Computed values

Formula & Symmetry & Theory & Volume [A^3/atom] & measured \\
\hline
wolframite-type GaNbO4 & - & DFT (PBEsol) & 10.6 & GaNbO4 (C2): volume = 12.59 Å³/atom (diffraction) \\
CaPdF5 & C2/c & vdW-DF2 & 16.4 & - \\